Computed values

Si5Ge4Sn (space group R3m), at 2 GPa | PBEsol | volume 22 Å³/atom
Sn₅S₃Te₂ (space group I4/mmm) | LDA | volume 26 Å³/atom
Co6Cu (space group P-3m1) | PET-OMat-S (machine-learned potential) | volume 11 Å³/atom
InBa₂NbO₆ (space group P4/mmm), at 3 GPa | PBEsol | volume 14 Å³/atom
SrPbZr2O6 (space group P4/mmm) | SevenNet-l3i5 (machine-learned potential) | volume 15 Å³/atom
BaCaTi₂O₆ (space group Fm3̄m) | PET-OMAD-S (machine-learned potential) | volume 12 Å³/atom
HfZr₂N₃ (space group I4/mmm), +1% biaxial strain in the (100) plane | PET-MAD-S 1.6 (machine-learned potential) | volume 12 Å³/atom
MgCdPCl (space group Pmm2) | PBE | volume 27 Å³/atom
Y3Pd4 (space group R-3), at 4 GPa | PBE | volume 20 Å³/atom
ZrTaNb₂N₄ (space group P6̄m2) | PBEsol | volume 11 Å³/atom
3R-MoS₂ (space group R3m) | GFN1-xTB (tight binding) (remark: doubtful: it relaxed to a cell whose proportions differ from the given one's by over 8%) | volume 18 Å³/atom; vs observed: volume = 17.61 Å³/atom (diffraction)
Pt2Cu3Al5 (space group P4/mmm) | EAM (force field) (remark: doubtful: it relaxed to a cell whose proportions differ from the given one's by over 8%) | volume 15 Å³/atom